{"formula": "CoNi3", "sg": "R-3m", "xc": "PBEsol", "lattice parameter a [angstrom]": 2.444, "c [angstrom]": 24.05, "density ρ [g/cm^3]": 9.410, "⟨dNN⟩ [angstrom]": 2.441, "minimum first-shell coordination distance d_min of Co [angstrom]": 2.440, "distance from Co to its farthest first-shell neighbor [angstrom]": 2.444}
{"formula": "vanadium tantalum niobium carbide (VTa2NbC4)", "sg": "Pmm2", "xc": "r²SCAN+rVV10", "remark": "doubtful: the average over energy may be far from the value at the Fermi level itself, and can even change the other way", "N(E) within ~0.2 eV of EF [states/eV per atom]": 0.398}
{"formula": "C", "case": "2D slab, isotropic in-plane strain of -1%", "xc": "TPSS", "energy relative to the unstrained structure [meV atom⁻¹]": 7.627, "mean normal membrane stress (tension positive) [N/m]": -4.360}
{"formula": "L21 MnRu2Ge", "experimental value": "ordered moment 3.8 μB (for Mn, neutron diffraction)", "xc": "PW91", "remark": "not the ground state", "N(E) within ~0.2 eV of EF [states/eV per atom]": 0.615, "⟨vF⟩ [10⁵ m/s]": 2.980, "spin polarization P close to the Fermi level [%]": 93.60, "highest spin moment of any atom [μ_B]": 2.861}
{"formula": "L12 YAl3", "sg": "Pm-3m", "experimental value": "YAl3 (P63/mmc): formation enthalpy -185.6 kJ/mol, or -0.4809 eV/atom (Calvet calorimetry)", "xc": "PBEsol", "formation enthalpy [eV/atom]": -0.5}
{"formula": "Mg2HgZn3S6", "sg": "P3m1", "xc": "HSE06@PBE", "calculated smallest direct gap [eV]": 2.013}
{"formula": "K3Mo2O7I", "sg": "P63/mmc", "case": "on the lattice of K3Mo2O7Br", "xc": "AM05", "remark": "doubtful", "electron effective mass m* [m₀]": 3.73}
{"formula": "Ga3Al2PAs4", "sg": "R3m", "case": "-1% strain applied along the [0001] axis", "xc": "PBE", "volume [Å³ per atom]": 23}
{"formula": "iridium platinum nickel silicide (IrPt3Ni4Si8)", "sg": "Pm", "case": "+0.8% strain applied along the [100] axis", "xc": "PBEsol", "distance from Si to its farthest first-shell neighbor [angstrom]": 2.859, "average Poisson strain [%]": -0.230}
{"formula": "t-ZrO2", "experimental value": "static permittivity 26 (tetragonal, ceramic, 298 K, at 100 kHz)", "xc": "PBE", "static dielectric constant ε0": 92}
{"formula": "gallium scandium oxide (Ga3ScO6)", "sg": "Cm", "case": "under 4 GPa pressure", "xc": "optB88-vdW", "calculated smallest direct gap [eV]": 2.720}
{"formula": "HfSSe", "case": "2D slab", "xc": "HSEsol", "calculated band gap Eg [eV]": 1.2}
{"formula": "CSi2O6", "sg": "C2", "xc": "vdW-DF-C09", "calculated smallest direct gap [eV]": 6.304}
{"formula": "ordered Cd0.5Zn0.5Te", "sg": "P3m1", "case": "(0001) in-plane biaxial strain of -1.5%", "xc": "LDA", "volume [Å³ per atom]": 30}
{"formula": "cerium boride (CeB6)", "sg": "Pm-3m", "xc": "revPBE+U", "calculated band gap Eg [eV]": 0.0}
{"formula": "PbCdSeTe", "sg": "R3m", "case": "-1.5% uniaxial strain along [11-20]", "xc": "HSE06", "calculated band gap Eg [eV]": 0.5}